Calculated properties

When tetragonal WAs (P4/nmm, no. 129) is calculated with MACE-MPA-0 (machine-learned potential), the volume is 15.7 Å³ per atom. We ran PBEsol on zinc-blende SiGe (F-43m) (-2.4% uniaxial strain along [001]) and found that its volume is 21.0 Å³ per atom. When rhombohedral ErNiO2 (R-3m, no. 166) is calculated with PBEsol (remark: not the ground state), the volume is 14.7 Å³ per atom. When tetragonal Ag3PS4 (I-42m, no. 121) (ε_biax = -2% in the (001) plane) is calculated with SCAN+rVV10, the volume is 20.9 Å³ per atom. As measured, unstrained Ag3PS4 (Pmn21) has a volume of 21.32 Å³/atom (diffraction). We ran PET-OMat-S (machine-learned potential) on tetragonal Ti4Mo5Al (P4/mmm, no. 123) and found that its volume is 15.8 Å³ per atom. We ran HSE06 on rhombohedral Na2ZrSeO6 (R-3, no. 148) (ε_biax = -1% in the (0001) plane) and found that its volume is 10.8 Å³ per atom. We ran optPBE-vdW on trigonal Nb3Si5C8 (P3m1, no. 156) (at 6 GPa) and found that its volume is 11.7 Å³ per atom. When monoclinic LuAsO4 (P2_1/c, no. 14) is calculated with MACE-MPA-0 (machine-learned potential), the volume is 11.0 Å³ per atom. In experiments on LuAsO4 (I41/amd), the volume is 12.53 Å³/atom (diffraction). When Sc3GeN (Pm-3m) (at 6 GPa) is calculated with r2SCAN+SOC, the volume is 15.7 Å³ per atom. When cubic LiNbCoAl (F-43m, no. 216) is calculated with LDA, the volume is 12.5 Å³ per atom. When CrZr2NbN4 (I-4m2) (spins alternating (101) planes) is calculated with PBEsol, the volume is 10.8 Å³ per atom. When LiScTaCoCu2Al3 (Pm) is calculated with r2SCAN, the volume is 15.0 Å³ per atom.